We ran DFT-r2SCAN on In3 Sc1 Ti2 (Cmmm) (in the unit cell of ScZr2In3) and found that its average nearest-neighbor distance is 3.062 Å and its average Ti-site bond length (12 nearest neighbors) is 3.132 Å.
When B1 C2 Ca3 Ga3 La6 (C2/m) is calculated with MACE-MPA-0 (machine-learned potential), the average volume per atom is 26.6 Å³ per atom.
In the lab, Fe3Se4 (C2/m) shows a formation enthalpy of -235 kJ/mol, or -0.3479 eV/atom (powder, 298.15 K, assessed thermochemical data). We ran PET-OMat-S (machine-learned potential) on triiron tetraselenide (Fe3Se4) (C2/m) and found that its formation energy from the elements is -0.22 eV/atom.
We ran TASK on Al4 As3 B2 N2 P1 (P1) and found that its median energy of optical transitions is 6.144 eV.
When Ba4 I2 Pt1 S1 (P2/m) is calculated with DFT-r2SCAN (remark: doubtful), the average nearest-neighbor distance is 3.216 Å.
When Al1 La2 Sc1 Se6 (Fm-3m) is calculated with revTPSS, the calculated energy band gap is 0.83 eV.
As measured, unstrained Fe (Im-3m) has a band gap of 0 eV (a metal, no gap). We ran rMS-RPBEl on iron (Fe) (Fm-3m) (uniaxial ε_[111] = +1.5%, ε⊥ = 0) and found that its calculated energy band gap is 0.00 eV.
When Br1 Cl3 Sn1 (Pmn2_1) is calculated with DFT-r2SCAN, the electron band mass is 0.97 mₑ.
We ran DFT (LDA) on CaN6 (Fddd) and found that its electron band mass is 0.82 mₑ.
We ran DFT-HSE06 on Cd1 N1 Zr2 (Cmcm) and found that its formation energy from the elements is -1.06 eV/atom.
When Ba1 F1 Li1 Se1 (P4/nmm) is calculated with DFT-HSE06, the calculated Eg^dir is 4.183 eV and the orientationally averaged effective hole mass (harmonic average) is 0.853 mₑ.
When Br2 I4 Sn3 (P-3m1) (2 GPa) is calculated with DFT-HSE06, the calculated energy band gap is 2.04 eV.
When Mg1 O8 Pd4 (R-3m) is calculated with DFT (LDA) (remark: doubtful: it includes the strain energy of another functional's geometry), the formation energy from the elements is -0.95 eV/atom.
When a sheet of Ge2S3Te (-1.6% biaxial strain in its plane) is calculated with SCAN+rVV10, the near-Fermi-level density of states (DOS, window half-width ≈ 0.2 eV) is 0.229 states/eV per atom.
We ran SOGGA11 on As3 Cd1 In2 P1 Sn1 (Cm) (ordering with Cm symmetry, 50% of pairs unlike) (remark: doubtful: it includes the strain energy of another functional's geometry) and found that its relative energy vs. the Cm ordering with 67% heteroatomic pairs is 12.51 meV per atom.
We ran r2SCAN+D3(BJ) on Nb1 S4 Ta1 (P-3m1) (+2% (0001) biaxial strain, out-of-plane dimension fixed) and found that its average nearest-neighbor distance is 2.487 Å, its shortest Ta–X distance (X in the first shell) is 2.485 Å and its maximum first-shell Ta–neighbour separation r_max is 2.487 Å.
We ran DFT-HSE06 on Fe2 Ir1 Pt3 Rh3 (Cm) (ε_biax = +1% in the (010) plane) (remark: not the ground state) and found that its net spin moment is 1.23 μB/atom.
We ran DFT-HSE06 on N1 Pt1 V3 (Pm-3m) and found that its K0 is 286 GPa.
When As1 Ba1 K1 (P-62m) is calculated with N12, the orientationally averaged effective hole mass (harmonic average) is 0.192 mₑ, the Voigt–Reuss–Hill shear modulus is 11.83 GPa, the E_Hill is 30.49 GPa, the elastic modulus C11 is 37.73 GPa and the elastic modulus C12 is 20.32 GPa.
We ran DFT-HSE06 on Al1 As1 In2 P2 (P3m1) (ε_biax = +0.8% in the (0001) plane) and found that its average volume per atom is 25.0 Å³ per atom.
We ran DFT-PBEsol on As1 Ba2 Bi1 Zn1 (P2_1/m) (ε_biax = -1% in the (010) plane) and found that its average volume per atom is 34.2 Å³ per atom.
When Si3GeC4 (Cm) (Cm order with 38% unlike pairs) is calculated with DFT-PBEsol, the average volume per atom is 10.7 Å³ per atom.
We ran MGGAC on C8 Nb3 Si5 (P3m1) and found that its near-Fermi-level density of states (DOS, window half-width ≈ 0.4 eV) is 0.339 states/eV per atom.
We ran SOGGA11 on carbon dioxide (CO2) (Cmce) (0.5 GPa) and found that its calculated energy band gap is 7.37 eV.